r2SCAN meta-GGA gives ThPt2Si2 [No. 129] (-1% biaxial strain parallel to (001)) a relative change in the (001) interplanar spacing of 1.087 %. PET-OMat-S (machine-learned potential) predicts that Mg3Zn3TeS2Se3 [P31m] has an isotropic shear modulus μ (Hill approximation) of 20.02 GPa, a polycrystalline Young's modulus (Hill) of 53.02 GPa, an elastic stiffness c11 of 78.46 GPa, an elastic stiffness c12 of 38.75 GPa, an elastic stiffness c13 of 31.65 GPa and an elastic stiffness c33 of 92.23 GPa. r2SCAN+rVV10 gives CrTiHfN3 [No. 156] a DOS within ~0.4 eV of EF of 0.271 states/eV per atom and a highest spin magnetic moment among all atomic sites of 2.438 Bohr magnetons. PBE+D3(BJ) gives InGaTe2 [R3m] a lowest optical phonon frequency at Γ (imaginary shown as negative) of 38.22 cm^-1. DFT (PBE) predicts that HfZrS4 [No. 115] has a mean atomic volume of 21 A^3/atom. GFN1-xTB (tight binding) gives GeSi5 [No. 119] ((110) in-plane biaxial strain of -1.5%, no out-of-plane cell relaxation) (remark: without LO-TO splitting) a highest optical phonon frequency at Γ of 466 cm^-1. DFT (PBE) predicts that Be2AlN2Cl [No. 187] has a density of 3.124 g/cc, a mean nearest-neighbor separation of 1.890 Å, a lattice parameter a of 2.885 Å, a cell parameter along the c axis of 7.996 Å and a ⟨d⟩ from the Al site to its 6 NNs of 2.113 Å. DFT (PBE) predicts that K2WAgBr6 [Fm-3m] (at 1 GPa) has a DOS within ~0.2 eV of EF of 1.154 states/eV per atom. r2SCAN meta-GGA predicts that Na2CaZrO4 [No. 1] has a theoretical bandgap of 3.9 eV. DFT (PBEsol) gives HgBa2CdO4 [No. 123] an enthalpy of formation of -1.6 eV per atom. LDA (VWN) predicts that Mg3ZnSe4 [No. 156] has a theoretical Eg (direct) of 1.846 eV. DFT (PBE) gives a two-dimensional crystal of WV2S6 an E_vac − EF of 5.9 eV. DFT (PBE) gives cubic perovskite yttrium monoaluminate (at a pressure of 5 GPa) a theoretical Eg (direct) of 3.558 eV. DFT (PBEsol) predicts that MgHgS2 [R3m] (+1.5% biaxial strain in the (0001) plane) (remark: without LO-TO splitting) has a highest optical phonon frequency at Γ of 323 cm^-1. DFT-LDA gives Cd3BiSbAs2 [No. 187] a mean atomic volume of 32 A^3/atom. r2SCAN meta-GGA predicts that Co3NiSi8 [No. 65] (uniaxial [010] strain of -2%) has a DOS within ~0.4 eV of EF of 0.241 states/eV per atom, a strain energy Es of 2.568 meV atom⁻¹ and a σ (uniaxial, tension positive) of -3.252 GPa. PET-OMat-S (machine-learned potential) gives AuMnSi [No. 216] a lowest optical phonon frequency at Γ (imaginary shown as negative) of 191.9 cm^-1. vdW-DF2 predicts that Ti4CrN5 [No. 71] has a DOS within ~0.2 eV of EF of 0.475 states/eV per atom, a spin polarisation near the Fermi level of -2.51 % and a highest spin magnetic moment among all atomic sites of 2.419 Bohr magnetons. HSEsol gives RbLiO [No. 194] a theoretical bandgap of 4.1 eV. rev-vdW-DF2 predicts that ZrPtS4 [No. 164] has a density of 5.617 g/cc, a mean nearest-neighbor separation of 2.483 Å, a lattice parameter a of 3.604 Å, a cell parameter along the c axis of 10.90 Å and a ⟨d⟩ from the Zr site to its 6 NNs of 2.557 Å. Stillinger-Weber (force field) gives Hg4STe2Se [No. 25] (remark: without LO-TO splitting) a highest optical phonon frequency at Γ of 328 cm^-1. HSE06@PBE predicts that cubic caesium lead chloride has a theoretical Eg (direct) of 2.822 eV. rev-vdW-DF2 gives WMoSe4 [No. 187] (+0.5% biaxial strain parallel to (0001)) a theoretical bandgap of 0.8 eV. Measurements on Mo0.5W0.5Se2 (monolayer, P63/mmc) find an optical gap of 1.57 eV (monolayer, 300 K, photoluminescence). rev-vdW-DF2 gives MgSn2GeO4 [No. 8] (at a pressure of 1 GPa) a lattice parameter a of 4.755 Å, a b lattice parameter of 4.486 Å, a cell parameter along the c axis of 11.34 Å, a density of 5.557 g/cc, a mean nearest-neighbor separation of 2.029 Å and a minimum first-shell coordination distance d_min of Sn of 2.109 Å. PBE+U predicts that Eu2RuGe3 [No. 194] has an enthalpy of formation of -0.4 eV per atom. DFT (PBE) predicts that CuAl [No. 221] (remark: doubtful: the cell is unstable against strain in DFT) has an elastic stiffness c11 of 97.91 GPa, an elastic stiffness c12 of 125.0 GPa and an elastic stiffness c44 of 42.75 GPa. rev-vdW-DF2 gives a two-dimensional crystal of lead sulphide (PbS) (in the SnS lattice) a conduction band minimum below the vacuum level of 2.8 eV. DFT (PBE) gives KO3Cl [R3m] (on the lattice of KO3Br) a mean nearest-neighbor separation of 1.794 Å and a ⟨d⟩ from the Cl site to its 3 NNs of 1.512 Å. PW91 predicts that hexagonal Ni2In [P63/mmc] has a mean atomic volume of 14 A^3/atom. In the lab, it shows a volume of 13.56 Å³/atom (diffraction). DFT (PBEsol) predicts that BaSrHfSnO6 [No. 216] (remark: doubtful: it includes the strain energy of another functional's geometry) has an enthalpy of formation of -2.9 eV per atom. DFT (PBEsol) gives Sr2PVO6 [P4/mmm] an enthalpy of formation of -2.5 eV per atom. CHGNet 0.3.0 (machine-learned potential) gives cobaltous carbonate (CoCO3) [No. 167] (uniaxial [0001] strain of +1.5%) a strain energy Es of 0.157 meV atom⁻¹ and a σ (uniaxial, tension positive) of 0.416 GPa.